Computed values

Mn3AlB4 in No. 47, -2% biaxial strain in the (001) plane; GGA-PBEsol; average volume per atom: 8.1 Å³/atom
Sr2CN2Cl2 in P-3m1; r²SCAN; average volume per atom: 23.6 Å³/atom; vs observed: Sr2CN2Cl2 (C2/m): volume = 20.98 Å³/atom (diffraction)
MoSe2 in P-6m2, at 1 GPa; GFN1-xTB (tight binding) (remark: doubtful: it relaxed to a cell whose proportions differ from the given one's by over 8%); average volume per atom: 21.3 Å³/atom
Pb4GeS2Se3 in No. 166; SevenNet-l3i5 (machine-learned potential); average volume per atom: 27.4 Å³/atom
NiInSn in No. 160; r²SCAN; average volume per atom: 20.2 Å³/atom
CoNi3Ge2 in No. 99, +0.8% biaxial strain in the (001) plane; r²SCAN; average volume per atom: 12.0 Å³/atom
CrPt5P in No. 123, no spin; r²SCAN; average volume per atom: 14.8 Å³/atom
CsRbAgBi in No. 38; HSE; average volume per atom: 43.2 Å³/atom
NbPd in P4/mmm; AM05; average volume per atom: 15.6 Å³/atom
Mg4Sn3 in No. 71; HSE; average volume per atom: 23.4 Å³/atom
Cu2STe in No. 160, at 1.5 GPa; GGA-PBEsol; average volume per atom: 19.7 Å³/atom
Rh6SnPb in No. 12, C2/m order; r²SCAN; average volume per atom: 15.4 Å³/atom
Zr2MoGe6 in C222; PET-OMat-S (machine-learned potential); average volume per atom: 17.3 Å³/atom
Mo6Ni7 in No. 166; GGA-PBEsol; average volume per atom: 12.5 Å³/atom
ZnGa2SeTe3 in C2; PET-OMAD-S (machine-learned potential); average volume per atom: 28.1 Å³/atom
Ag2CuAsS4 in No. 5; GGA-PBEsol; average volume per atom: 20.4 Å³/atom
PbZnSe2 in No. 122; optPBE-vdW; average volume per atom: 28.5 Å³/atom
LiSc2BiO6 in R3, -0.75% biaxial strain in the (0001) plane; HSE; average volume per atom: 11.8 Å³/atom
ZrIr2Au in P4/mmm, -1% uniaxial strain along [001]; GGA-PBEsol; average volume per atom: 15.9 Å³/atom
UFeS3 in Cmcm; SevenNet-0 (machine-learned potential); average volume per atom: 16.5 Å³/atom
NbW5Mo in No. 42; HSE; average volume per atom: 16.0 Å³/atom
BaCr3O4 in No. 65; GGA-PBEsol (remark: not the ground state); average volume per atom: 15.3 Å³/atom
Au3Ag6In2 in No. 12; r²SCAN+rVV10; average volume per atom: 17.7 Å³/atom
RuAgCu2 in No. 10, +3.6% biaxial strain in the (001) plane; OFR2; average volume per atom: 14.0 Å³/atom